First-principles data

* Al2 Ga3 In1 Sb6 (Cm): LDA (remark: doubtful: it includes the strain energy of another functional's geometry) formation energy per atom -0.11 eV per atom
* Tl2SnGeCl6 (P4/mmm): PBEsol formation energy per atom -0.90 eV per atom
* O1 Ru1 S1 (Cmmm): MS2 (remark: doubtful: it includes the strain energy of another functional's geometry) formation energy per atom -0.61 eV per atom
* GeZrO3 (Pm-3m): r²SCAN formation energy per atom -2.14 eV per atom
* As2 Bi2 Nb3 Ta1 (Cm): r2SCAN+rVV10 (remark: doubtful: it includes the strain energy of another functional's geometry) formation energy per atom -0.23 eV per atom
* Ga4 Hf1 O8 (C2/m): MACE-MPA-0 (machine-learned potential) formation energy per atom -2.39 eV per atom
* Pt1 Se4 Zr1, free-standing 2D crystal: PET-OMat-S (machine-learned potential) formation energy per atom -0.79 eV per atom
* Ag4Cu3In3 (Amm2): PBEsol formation energy per atom 0.10 eV per atom
* Hg1 S2 Zn1 (P3m1), P3m1 site ordering, fraction of unlike pairs = 38%: PBEsol formation energy per atom -0.46 eV per atom
* N2 Sc1 Y1 (I4₁/amd): PBEsol formation energy per atom -1.93 eV per atom
* As5 In6 Sb1 (Pm): PET-MAD-S 1.6 (machine-learned potential) formation energy per atom -0.34 eV per atom
* Na5LiS6 (Amm2): WC formation energy per atom -0.98 eV per atom
* B1 Fe1 Mo1 (Fmmm): PBE formation energy per atom -0.19 eV per atom
* Ge5 Si5 Sn2 (P3m1): r²SCAN (remark: doubtful: it includes the strain energy of another functional's geometry) formation energy per atom 0.11 eV per atom
* LiRhIn2 (Fm-3m): PET-MAD-S 1.6 (machine-learned potential) formation energy per atom -0.51 eV per atom
* TiMo2TaO8 (Pmm2): r2SCAN+rVV10 formation energy per atom -2.30 eV per atom
* C1 Hf2 N2 Nb1 (Imm2): r2SCAN+rVV10 (remark: doubtful: it includes the strain energy of another functional's geometry) formation energy per atom -1.60 eV per atom
* O9 Te1 W2 (Cmmm): PBE formation energy per atom -1.68 eV per atom
* Co4 Ga1 Nd1 (P6/mmm): PBE formation energy per atom -0.19 eV per atom
* Ga4 Se1 Te3 (P3m1): PET-OMAD-S+D3(BJ) (machine-learned potential) formation energy per atom -0.30 eV per atom
* Bi3 Mn2 Sr2 Zn1 (I4mm): SevenNet-0 (machine-learned potential) formation energy per atom -0.22 eV per atom
* Al2 N1 P1 (P-6m2): PBE+D4 (remark: doubtful: it includes the strain energy of another functional's geometry) formation energy per atom 0.13 eV per atom
* Se4 Ti1 Zr1 (P-3m1): LDA formation energy per atom -1.23 eV per atom
* LaRu4Sb12 (Im-3): PBEsol formation energy per atom -0.38 eV per atom
* Al1 Ga1 O3 (Cm): PBEsol formation energy per atom -2.49 eV per atom
* Al1 C1 Cr1 Ti1 (P-6m2), P3m1 site ordering, fraction of unlike pairs = 0%: r²SCAN (remark: doubtful: it includes the strain energy of another functional's geometry) formation energy per atom -0.41 eV per atom
* CuPt-ordered InGaP₂: revPBE (remark: doubtful: it includes the strain energy of another functional's geometry) formation energy per atom -0.28 eV per atom
* L12 Pt₃Al: r²SCAN (remark: doubtful: it includes the strain energy of another functional's geometry) formation energy per atom -0.72 eV per atom; vs expt.: Pt3Al (P4/mbm): formation enthalpy = -280 kJ/mol (quoted from the de Boer 1988 and Pretorius 1991 compilations)
* Si4 Ti1 W1 (F222): PBEsol formation energy per atom -0.54 eV per atom
* Hf3ZrO8 (C222): r²SCAN formation energy per atom -3.86 eV per atom
* anatase HfO2 (I41/amd): r²SCAN formation energy per atom -3.77 eV per atom; vs expt.: HfO2 (phase not stated): formation enthalpy = -273.6 kcal/mol, or -3.955 eV/atom (298.15 K, combustion calorimetry)
* Ga1 In4 Sb5 (R3m): PET-OMat-S (machine-learned potential) formation energy per atom -0.11 eV per atom